scheelite zirconium germanate by rSCAN (remark: doubtful: it includes the strain energy of another functional's geometry) → formation energy per atom -2.85 eV/atom
In3P2Sb [Imm2] by r²SCAN → volume 28.6 A^3/atom
Ga2InSb3 [I-4m2, #119], (100) surface, d_slab = 8.8 Å by r²SCAN → electron affinity χ 3.98 eV
Pd3Ru2PtSi3 [Amm2] by GGA-PBEsol → ρ_calc 10.57 g/cm^3, average nearest-neighbour interatomic distance 2.411 Å, length of lattice vector a 3.686 Å, length of lattice vector b 10.74 Å, lattice parameter c 6.352 Å, mean bond length at the Ru site for 4-fold coordination 2.390 Å
K3NbO8 [I-42m] by r²SCAN → length of lattice vector a 6.815 Å, lattice parameter c 7.752 Å [observed: a = 6.79, c = 7.88 Å (K3CrO8 type)]
titanium dioxide-II [Pbcn, #60], (001) surface, d_slab = 7.3 Å by GGA-PBEsol → average nearest-neighbour interatomic distance 1.849 Å, slab thickness between the outermost nuclei 6.402 Å, separation of the closest pair of atoms 1.792 Å
GeSi5 [P-3m1], Al substituting for Ge, 1 in 8 by GGA-PBE → calculated widest band gap in the vicinity of the Fermi level 0.303 eV, calculated gap between the highest occupied and lowest unoccupied levels 0.000 eV
Hf8C5 [R-3m, #166], Zr on the Hf site (3-fold site), 12.5% Zr doping by optB88-vdW → DOS near E_F (about ±0.4 eV) 0.423 states/eV per atom
AlNbO4 [Pnc2], neutral O interstitial, 48-atom cell by GGA-PBEsol → greatest distance moved by any host atom 0.405 Å
Ga2SeS [R3m, #160] by HSE06@PBE → calculated E_g 1.69 eV
Pb2TeS [P4/mmm, #123] by DFT-LDA (remark: doubtful: the cell and its end members may not have kept one structure) → ΔE_mix vs. Fm-3m PbS and Fm-3m PbTe 91.56 meV atom⁻¹
Na12Au2CuAgO8 [Amm2] by GGA-PBE → conduction-band effective mass 1.03 mₑ
AlBNP [P-6m2], neutral P vacancy, 48-atom cell, from the pure elements by RPBE (remark: doubtful: it includes the strain energy of another functional's geometry) → E_form 4.99 eV
PtSe2 (platinum diselenide), P on the Se site in a sheet, 1-in-24 replacement by GGA-PBEsol → electron work function 5.23 eV
ZrPtSi2 [Pmn21] by GGA-PBE → DOS near E_F (about ±0.4 eV) 0.330 states/eV per atom
W2Nb2CN3 [Pm, #6], neutral N monovacancy (site 1 of 3), 24-atom cell, chemical potentials of the pure elements by r²SCAN → E_form 3.41 eV
4H-SiC [P63mc] by PET-OMAD-S+D3(BJ) (machine-learned potential) → volume 10.2 A^3/atom [observed: SiC (R3m): volume = 10.36 Å³/atom (diffraction)]
ZrGeTe4 [Cmc21] by vdW-DF2 (remark: doubtful: the gap is so narrow that the bands may be inverted) → conduction-band effective mass 0.29 mₑ
Ni3Pd2 [C2/m, #12] by GGA-PBE → volume 12.8 A^3/atom
Sb4SSeTe4 [Cm, #8], ultrathin sheet, 1-layer-thick film by DFT-LDA (remark: doubtful: it includes the strain energy of another functional's geometry) → formation energy per atom -0.08 eV/atom
InGa2P3 [P3m1, #156], Si on the Ga site (site 1 of 2), 1-in-8 replacement by SevenNet-0 (machine-learned potential) → ΔE_sub 0.63 eV
TiReS4, Bi substituting for Re in a sheet, under -0.75% of biaxial strain in its plane, 25% Bi by GGA-PBEsol → thickness between the outermost atoms 3.268 Å, average distance from the dopant site to its 6 nearest neighbors 2.648 Å, ΔA_atom/A_atom 0.000 %
Al2GaIn2P5 [Cm, #8], (010) surface, d_slab = 4.0 Å by WC → electron affinity χ 3.65 eV
CaPtGa [Pnma], (010) surface, 6.6 Å film by GGA-PBEsol → electron work function 3.38 eV